formula & space group & case & observed & theory & remark & result \\
\hline
tetragonal KLaO$_6$Ti$_2$ & I$\bar{4}$2m & +2% [001] uniaxial strain & - & GW (G0W0 from PBEsol) & - & calculated E$_g$ 3.54 eV \\
orthorhombic OSn & Pmn2$_1$ & - & OSn (P4/nmm): volume 17.48 Å³/atom (diffraction) & revPBE+D3(BJ) & doubtful: it relaxed to a cell whose proportions differ from the given one's by over 8% & atomic volume 17.6 Å3/atom \\
tetragonal Mo$_4$Nb & I4/mmm & - & - & PBEsol & doubtful & N(E) within ~0.2 eV of E$_F$ 0.886 states/eV per atom \\
marcasite FeS2 & Pnnm & - & - & HSE06 & - & calculated E$_g$ 2.11 eV \\
AlIn2GaO6 & R3 & - & - & PBEsol & - & unit-cell edge length a 5.209 Å; lattice parameter c 13.59 Å; volumetric mass density 6.588 g/cm3; mean distance to the closest neighbouring atom 1.958 Å \\
rhombohedral Ge$_3$Si & R3m & biaxially strained by -2.4% in the (11$\bar{2}$0) plane & - & GFN1-xTB (tight binding) & - & lowest Γ-point phonon frequency excluding acoustic modes (imaginary reported as negative) 51.48 1/cm \\
orthorhombic GeSi & Pmma & - & Si0.5Ge0.5 (diamond-type random alloy, Fd-3m): highest zone-centre phonon 490 cm⁻¹ (film, 300 K, Raman scattering) & PBE & without LO-TO splitting & highest phonon wavenumber at q = 0 (without LO–TO splitting) 468 1/cm \\
tetragonal C$_6$GeSn & P$\bar{4}$2m & - & - & PBEsol & - & calculated minimum vertical band gap 0.815 eV \\